compound	space group	method	bulk modulus [GPa]	experiment
hexagonal YbIr3B2	P6/mmm	r2SCAN meta-GGA	255	-
B2 AuZn	-	r2SCAN meta-GGA	137	bulk modulus 122 GPa (neutron scattering in a pressure cell)
orthorhombic BaTiO3	-	r2SCAN meta-GGA	119	bulk modulus 116 GPa (orthorhombic perovskite, 225 K, high-pressure neutron powder diffraction)
cubic Ba2CdPb	Fm-3m	r2SCAN meta-GGA	26	-
WCrRe2B2	Fmm2	r2SCAN meta-GGA	336	-
tetragonal NbCoGe	P4/nmm	r2SCAN meta-GGA	209	-
ZrTi4N5	R-3m	r2SCAN meta-GGA	285	-
orthorhombic PrRe2Si2	Imma	DFT (PBE)	142	-